formula  space group  observed  functional  result
diiron arsenide (Fe2As)  P4/nmm  Debye temperature = 296 K (polycrystal, calorimetric, low-temperature specific heat)  r2SCAN meta-GGA  longitudinal sound velocity 4.60 km s⁻¹; transverse speed of sound 2.08 km s⁻¹; ΘD 288 K
zircon-type yttrium orthovanadate  -  volume = 13.28 Å³/atom (diffraction)  r²SCAN0  average volume per atom 13.1 A^3/atom
PdAg2O2  Immm  -  optB86b-vdW  computed Eg 0.00 eV
CdCl2-type nickel chloride  R-3m  -  HSEsol  high-frequency dielectric constant 3.40